First-principles data

| Formula | Space group | System | Method | Remark | Result | observed |
|---|---|---|---|---|---|---|
| LuGdIn2 | Fm-3m | - | r2SCAN | - | volume 26 Å³ per atom | - |
| Ti2Mo2CN3 | P3m1 | ε_[0001] = -1%, uniaxial | rev-vdW-DF2 | doubtful | net moment 0.1 μB per atom | - |
| defect chalcopyrite CdGa2Se4 | I-4 | +3% biaxial strain in the (001) plane | r2SCAN | - | strain normal to the (001) plane -3.643 % | - |
| kesterite-type Cu2ZnSnS4 | - | - | PBE | - | computed smallest direct gap 0.180 eV | - |
| NaCrSe2 | R-3m | - | PBE | - | volume 21 Å³ per atom | volume = 20.50 Å³/atom (300 K, diffraction) |
| Sr2BiNbTe6 | P-3m1 | - | PBEsol | - | energy of formation -0.6 eV per atom | - |
| ZrN | P63/mmc | ε_[1-100] = -3%, uniaxial | r2SCAN | without LO-TO splitting | top optical phonon 624 cm⁻¹ | - |
| RuCoGaAl | P4mm | - | PBE | - | lattice constant a 2.959 Å; lattice constant c 5.857 Å; density 8.313 g/cm³; mean distance to the nearest neighbour 2.535 Å | - |
| In2Al2S5O | C2 | ε_[100] = +2%, uniaxial | r2SCAN | - | hole mass (harmonic mean over directions) 0.635 m_e; energy relative to the unstrained cell 2.180 meV/atom; uniaxial stress, positive in tension 1.906 GPa | - |
| Cd4S3Se | Cm | -4.5% biaxial strain in the (001) plane | HSE06@PBE | - | computed band gap 1.6 eV | - |
| VTaC2 | R-3m | - | PET-OMAD-S (machine-learned potential) | - | volume 10 Å³ per atom | - |
| Al4P2AsSb | Cm | - | MACE-MPA-0 (machine-learned potential) | - | shear modulus (Hill average) 34.06 GPa; Young's modulus (Hill average) 89.45 GPa; Poisson's ratio (Hill average) 0.313; Vickers hardness (empirical estimate) 5.143 GPa; longitudinal speed of sound in a polycrystal 6.179 km/s; transverse speed of sound in a polycrystal 3.223 km/s | - |
| SnSi2S | Cm | under 1.5 GPa pressure | rSCAN | - | density of states within about 0.4 eV of the Fermi level 0.266 states/eV per atom | - |
| rocksalt PbTe | - | under 6 GPa pressure | PBEsol | - | lattice constant a 6.222 Å; density 9.232 g/cm³; mean distance to the nearest neighbour 3.111 Å; shortest distance from Pb to its first shell of neighbours 3.111 Å; longest distance from Pb to its first shell of neighbours 3.111 Å; change in volume -9.970 % | PbTe (cubic, Fm-3m) at ambient pressure: a = 6.452 Å (298 K), density = 8219 kg/m³, or 8.219 g/cm³ (300 K) |
| InGaAlP3 | P3m1 | +1.5% biaxial strain in the (11-20) plane | GFN1-xTB (tight binding) | - | volume 24 Å³ per atom | - |
| ordered Mg0.5Zn0.5O | P3m1 | +1% equibiaxial strain in (0001) | PBEsol | - | lowest optical phonon at the zone centre (negative if imaginary) 133.0 cm⁻¹; mean electronic relative permittivity 3.829 | - |